First-principles data

| formula | symmetry | system | experiment | functional | remark | result |
|---|---|---|---|---|---|---|
| Al4NP2Sb | P-4m2 | - | - | r2SCAN | - | calculated direct gap E_g,dir 0.488 eV |
| NaAgGa2S4 | C2/m | at 1 GPa | - | PBE | - | harmonic mean of the directional hole effective masses 0.685 m_0 |
| In2GaAl3N6 | Cm | -0.75% biaxial strain in the (001) plane | - | PET-OMat-S (machine-learned potential) | - | volume per atom 12 A^3/atom |
| ZrSn3S8 | R-3m | - | - | PBE | - | calculated bandgap 0.6 eV |
| PtCu5 | Cmmm | +2% uniaxial strain along [001] | - | revTPSS | - | density of states within about 0.2 eV of the Fermi energy 0.315 states/eV per atom |
| Ti6GaPb | Pm-3 | - | - | PBE | - | magnetization M 0.1 μB per atom |
| W3VGeSi7 | Imm2 | - | - | SevenNet-0 (machine-learned potential) | without LO-TO splitting | highest optical phonon frequency at Γ 361 cm-1 |
| Ba3NiV2O9 | P63/mmc | - | - | PBE+U | - | formation energy from the elements -2.7 eV/atom |
| Cd6ZnSTe6 | Cm | - | - | PET-OMat-S+D3(BJ) (machine-learned potential) | without LO-TO splitting | highest optical phonon frequency at Γ 261 cm-1 |
| SnSSe | Cm | -1% biaxial strain in the (001) plane | - | LDA | doubtful: the k-points may have missed a band edge, or a crossing of bands | electron band mass 0.34 m_0 |
| Nb2Ru4CuAl3 | Amm2 | -1.6% biaxial strain in the (010) plane | - | r2SCAN | - | first-shell Ru bond distance (max.) 3.117 Å; strain component in the direction normal to (010) 1.424 % |
| Ba2CaWSe6 | I4/m | - | - | PBEsol | - | formation energy from the elements -1.2 eV/atom |
| Hf2SnGeO8 | Cmmm | -1.5% biaxial strain in the (010) plane | - | rev-vdW-DF2 | - | electron band mass 0.37 m_0 |
| Ni4ZnO5 | Immm | -0.75% biaxial strain in the (001) plane | - | rigid-ion Morse (force field) | - | elastic strain energy 1.269 meV per atom; average in-plane stress (tensile positive) -2.989 GPa |
| Cd2MgMoO6 | I4/m | - | - | PBE | doubtful | electron band mass 0.34 m_0 |
| Bi2Sb4Se2Te7 | C2/m | +1.6% uniaxial strain along [010] | - | PET-MAD-S 1.6+D3(BJ) (machine-learned potential) | - | volume per atom 32 A^3/atom |
| Ti3Co3Ge2Si | P-62m | +1% biaxial strain in the (0001) plane | - | PBEsol | - | magnetization M 0.1 μB per atom |
| antifluorite sodium telluride | - | - | formation enthalpy -334.7 kJ/mol (cubic, 298 K) | PBE | - | formation energy from the elements -0.9 eV/atom |
| Ba2FeInF9 | P21 | - | - | PBE+U | - | volume per atom 17 A^3/atom |
| bismuth(III) sulfide | - | ultrathin sheet | - | PBE+D3(BJ) | - | average two-dimensional elastic modulus E_2D 70.79 N/m |
| KAs4O6I | P6/mmm | +1.5% biaxial strain in the (0001) plane | unstrained KAs4O6I (P6/mmm): volume 18.35 Å³/atom (diffraction) | PBEsol | - | volume per atom 19 A^3/atom |
| Sr2TiN2F2 | I4/mmm | at 10 GPa | - | PBEsol | - | volume per atom 13 A^3/atom |
| wurtzite indium nitride | P63mc | - | Vickers hardness 11.2 GPa, Debye temperature 660 K (wurtzite, calorimetric, calorimetry); InN (P63mc): C44 55 GPa (film, grazing-incidence inelastic x-ray scattering) | LDA | doubtful | C44 48.64 GPa; VRH Poisson's ratio 0.333; Vickers hardness (empirical model) 8.273 GPa; polycrystalline P-wave velocity 5.560 km s⁻¹; transverse acoustic velocity v_T in polycrystalline form 2.782 km s⁻¹; θ_D from elastic constants 375.8 K |
| TiRuO4 | P-421m | +1% biaxial strain in the (100) plane, other dimensions held | - | r2SCAN | - | density of states within about 0.4 eV of the Fermi energy 0.498 states/eV per atom; elastic strain energy 3.172 meV per atom; average in-plane stress (tensile positive) 5.244 GPa |
| AuAg2PdIn | R3m | -1.2% biaxial strain in the (0001) plane | - | PBEsol | - | volume per atom 17 A^3/atom |
| InGaN2 | P-4m2 | +1.5% uniaxial strain along [001] | - | SevenNet-l3i5 (machine-learned potential) | without LO-TO splitting | highest optical phonon frequency at Γ 595 cm-1 |
| Rb2AgInF6 | Fm-3m | - | - | optB88-vdW | - | electron band mass 0.45 m_0 |
| NiAl2 | Fm-3m | - | - | WC | - | density of states within about 0.2 eV of the Fermi energy 0.431 states/eV per atom; average v_F 8.935 10⁵ m/s |
| PbSn4Se5 | I4/mmm | +1.6% biaxial strain in the (001) plane | - | LDA | - | calculated bandgap 0.0 eV |
| Nb2S3Te | Pmn21 | - | - | optB86b-vdW | doubtful: it includes the strain energy of another functional's geometry | formation energy from the elements -1.0 eV/atom |
| Mg4TiSnO8 | F-43m | on the lattice of Mg4SnSiO8 | - | r2SCAN | - | calculated bandgap 4.0 eV |
| Fe7Ni | C2/m | -1% biaxial strain in the (001) plane | - | LDA | - | density of states within about 0.2 eV of the Fermi energy 1.213 states/eV per atom; spin polarization around the Fermi energy 8.38 %; maximum spin magnetic moment on a single atom 1.933 μB; elastic strain energy 3.463 meV per atom; average in-plane stress (tensile positive) -5.116 GPa |